DFT results

orthorhombic ordered Sn0.4Ge0.6Te (space group No. 71) by PET-OMAD-S (machine-learned potential) → lowest optical-branch frequency at the BZ center (negative for an imaginary mode) -71.46 cm-1
rhombohedral SrVF6 (space group No. 166), at the lattice parameters of BaVF6 by GAM → magnetization M 0.12 μB/atom
rhombohedral CuIn4MnSe8 (space group No. 160) by r²SCAN+rVV10 → electronic density of states near the Fermi level (within about 0.4 eV) 0.189 states/eV per atom, spin polarisation near the Fermi level 75.73 %, max. atomic spin moment m_s 4.205 Bohr magnetons
rhombohedral Mg2LuSbO6 (space group No. 146), at the lattice parameters of Mg2ScSbO6 by SevenNet-0 (machine-learned potential) → incompressibility 173 GPa
hexagonal KS (space group No. 194), optimized from the NiAs prototype by DFT (PBEsol) → volume per atom 26.7 Å^3/atom
monoclinic ordered AgBSTe0.5Se0.5 (space group No. 5) by HSE06 hybrid DFT → average Ag-site bond length (4 nearest neighbors) 2.711 Å
Sr2BiAsO2Te3 (space group Cm) by r2SCAN meta-GGA → volume per atom 27.3 Å^3/atom
trigonal HfZrSiSe6 (space group No. 156) by DFT (PBEsol) → formation energy -0.65 eV/atom
trigonal TiNb3SSe7 (space group No. 156) by r²SCAN+D3(BJ) → volume per atom 21.5 Å^3/atom
orthorhombic Mo2As2P (space group No. 44), Imm2 ordering, 30% unlike pairs by MACE-MPA-0 (machine-learned potential) → formation energy -0.27 eV/atom
rhombohedral LaF2I (space group No. 166), +3% equibiaxial strain in (0001), other strain components zero by rev-vdW-DF2 → elastic strain energy 18.33 meV atom⁻¹, average in-plane stress (tensile positive) 4.050 GPa
trigonal MgZn5S4Se2 (space group No. 156) by r2SCAN meta-GGA → volume per atom 21.1 Å^3/atom
trigonal H8TiP2F6 (space group No. 164) by rev-vdW-DF2 (remark: doubtful) → hole eff. mass (directional harmonic avg.) 8.803 m0
K2YAsO4 (space group P2/m) by r2SCAN meta-GGA → E_onset (α = 10 μm⁻¹) 3.878 eV, R(589 nm) 16.10 %, index of refraction at 589 nm 2.341, k at 589 nm 0.001, index of refraction at 193 nm 2.392, k at 193 nm 1.560
cubic NbMo (space group No. 221) by AM05 → computed energy band gap 0.00 eV
monoclinic PbH3BCl5NSi (space group No. 11) by r²SCAN+rVV10 → volume per atom 21.0 Å^3/atom
triclinic ordered Al0.5Ga1.5Sn2O7 (space group No. 1), at the lattice parameters of AlGa3Ge4O14 by DFT (PBEsol) (remark: doubtful: a control may not isolate what it is meant to, or may not be quite as described) → effective mass of electrons 0.25 m0
trigonal ZnBeSeTe (space group No. 156) by SCAN (remark: doubtful: it includes the strain energy of another functional's geometry) → formation energy -0.58 eV/atom
triclinic ordered Cs0.4Na0.2Li0.4Br (space group No. 1), uniaxially strained by -1.5% along [100] by GW (G0W0@r²SCAN) → computed E_g^dir 6.819 eV
CaPbTeO6 (space group P312) by DFT-LDA → hole eff. mass (directional harmonic avg.) 3.883 m0
trigonal PbP (space group No. 164) by r²SCAN+D3(BJ) → volume per atom 23.9 Å^3/atom
Ir3Co (space group I4/mmm), -2% uniaxial strain along [001] by DFT-LDA (remark: doubtful) → volume per atom 12.8 Å^3/atom
La3YLu2O9 (space group P3m1) by SevenNet-0 (machine-learned potential) → volume per atom 14.8 Å^3/atom
monoclinic Zr3Te2Se (space group No. 12) by r²SCAN+D3(BJ) → crystallographic density D_x 7.084 g/cm³, nearest-neighbor distance averaged over all atoms 2.805 Å, unit-cell parameter a 15.82 Å, b-axis length 5.268 Å, c-axis length 6.837 Å, lattice parameter β (conventional cell) 90.25 deg
trigonal VSn3Se8 (space group No. 164), biaxially strained by -0.75% in the (0001) plane by HSE06+D3(BJ) → max. atomic spin moment m_s 1.447 Bohr magnetons
orthorhombic NiIr5 (space group No. 65), biaxially strained by +1% in the (001) plane by DFT (PBEsol) → volume per atom 13.7 Å^3/atom
tetragonal Sc2TiPd (space group No. 123) by r2SCAN meta-GGA → crystallographic density D_x 5.269 g/cm³, nearest-neighbor distance averaged over all atoms 2.885 Å, unit-cell parameter a 3.289 Å, c-axis length 7.114 Å, average Ti-site bond length (14 nearest neighbors) 3.174 Å
K2NiF4-type Sr2RuO4 by DFT (PBEsol) → formation energy -2.23 eV/atom
CaMg2P2 (space group I4/mmm) by LMBJ → hole eff. mass (directional harmonic avg.) 0.489 m0
γ-MgH2 (space group No. 60) by r²SCAN+D4 → volume per atom 9.7 Å^3/atom; vs experiment: MgH2 (P42/mnm): volume 10.27 Å³/atom (diffraction)
tetragonal W3As4 (space group No. 139) by DFT (PBEsol) → incompressibility 159 GPa
tetragonal LaCoNb2O7Br (space group No. 123), biaxially strained by -0.75% in the (001) plane by HSEsol → magnetization M 0.25 μB/atom